With revTPSS, we obtain for Br(Te) (site 4 of 4) in ordered Sn0.2Ge0.8S0.2Te0.8 (Cm) (site fraction 1/12) (remark: doubtful: it includes the strain energy of another functional's geometry) a substitution energy of 0.32 eV. With PW91, we obtain for neutral Sn(Ti) (next to 6 N) in Ti2SnCN2 (P3m1) (24-site supercell) a density of states within about 0.4 eV of the Fermi level of 0.285 states/eV per atom. Calculations on FeWCoNi (Cmme) with PBEsol yield a density of 12.90 g/cm³, a mean distance to the nearest neighbour of 2.494 Å, a lattice constant a of 5.036 Å, a lattice constant b of 7.269 Å, a lattice constant c of 5.026 Å and a mean distance from W to its 12 nearest neighbours of 2.534 Å. With PBE, we obtain for the (010) surface of TiTaGe2 (Amm2) (7.5 Å film) a work function of 3.78 eV. Calculations on a (11-20)-oriented surface of hafnium monosilicide (HfSi) (P63/mmc) (9.3 Å thin film) with PBEsol yield a work function of 4.43 eV. With PET-MAD-S 1.6 (machine-learned potential), we obtain for a (010)-oriented surface of TaNbWC3 (Imm2) (6.7 Å thin film) a surface energy of 1.29 J/m2. With PET-OMAD-S (machine-learned potential), we obtain for HfZrN2 (Pmmn) a shear modulus (Hill average) of 150.1 GPa, a Young's modulus (Hill average) of 371.4 GPa, a Poisson's ratio (Hill average) of 0.237, a longitudinal speed of sound in a polycrystal of 6.379 km/s, a transverse speed of sound in a polycrystal of 3.743 km/s and an elastic Debye temperature of 546.6 K. Calculations on the (110) surface of RuTi (Pm-3m) (12.8 Å film) with LDA yield a work function of 4.73 eV. Calculations on Ni2AlBi (Pmn21) with PET-OMat-S (machine-learned potential) yield a shear modulus (Hill average) of 38.28 GPa and a Young's modulus (Hill average) of 102.7 GPa. Calculations on the (010) surface of Ga3AlAs4 (Cm) (4.0 Å film) with LDA yield a surface energy of 0.65 J/m2. Calculations on xenotime yttrium phosphate (I41/amd) with PBE0 yield a calculated smallest direct gap of 8.790 eV. Measurements on it find an optical gap of 8.55 eV (powder, 7 K, exciton peak in VUV luminescence excitation spectrum). With PET-MAD-S 1.6 (machine-learned potential), we obtain for neutral Va(Te) (site 1 of 4) in ZrMoTe4 (P21/m) (relative to the pure elements, supercell of 24 atoms) (remark: doubtful: it includes the strain energy of another functional's geometry) a defect formation energy of 3.38 eV. Calculations on ordered Si0.125Ge0.875 (P-43m) with PBEsol yield a volume of 22.6 Å³/atom. With PET-OMat-S (machine-learned potential), we obtain for a (100)-oriented surface of tetragonal tungsten(VI) oxide (P4/ncc) (7.9 Å thin film) a surface energy of 0.92 J/m2. With PBE, we obtain for RuPdSi4 (R-3m) a volume of 15.7 Å³/atom. Calculations on a (111)-oriented surface of Sc3Al (Pm-3m) (10.1 Å thin film) with PET-OMat-S (machine-learned potential) yield a surface energy of 1.17 J/m2.